Computed values

Pb₂GeTa₄O₁₃ in P1 by G0W0 with spin-orbit coupling → computed band gap Eg 3.98 eV
TlInSeS in R3m by r2SCAN meta-GGA → computed band gap Eg 0.65 eV
AlNbO₃ in Pca2₁ by r2SCAN meta-GGA → bulk modulus K 163 GPa
3R-MoS2 in R3m, carriers: electrons by PBEsol, with the gap widened to HSE06's → electronic dielectric constant with a scissor shift to the HSE06 band gap 11.0, static dielectric constant ε0 with a scissor correction to the HSE06 gap 11.1
LiCoPd₂ in P6̄m2 by r2SCAN meta-GGA → E_form -0.11 eV per atom
BZT (Ba₃ZnTa₂O₉) by r2SCAN meta-GGA → shear modulus μ 74 GPa, Young's modulus E 190 GPa
ReBe₃ in Pm3̄m, (111) face by DFT (PBEsol) → surface energy 2.26 J/m2
Nd₁₄Cu₂P₆S₇ in Pmmm by r2SCAN, from the optical spectrum → Drude plasma energy ħω_p 3.56 eV
Na₂Cd₁₁ in Pm3̄ by r2SCAN meta-GGA → lowest optical phonon frequency 29 cm-1, maximum zone-center phonon frequency without the nonanalytic correction 165 cm-1, frequency of Na vibrating in phase with its periodic images 134 cm-1
Li4Mn2As3 in Imm2 by r2SCAN meta-GGA → shear modulus μ 29 GPa, Young's modulus E 73 GPa
GeOCl₂ in Pna2₁ by HSE06 hybrid DFT → computed band gap Eg 5.89 eV
BaLaTi2O5N in P1 by Meep, on r2SCAN with the gap of HSE06 → wire-grid polarizer extinction ratio at 193 nm 40.7 dB, WGP transmission T (λ = 193 nm) 27 %
BiBO₃ in P2₁/c by PBE0 → total magnetic moment per atom 0.00 Bohr magnetons per atom
Li₂Bi₂Nb₂O₉ in P3̄c1 by HSEsol → mean atomic volume 13.6 A^3/atom
C49 TiSi₂ in Cmcm by r2SCAN meta-GGA → mean atomic volume 14.2 A^3/atom; vs expt.: TiSi2 (Fddd): volume = 14.14 Å³/atom (diffraction)
CuAlSi2P4 in I-42m by HSE06+D3 → computed band gap Eg 1.26 eV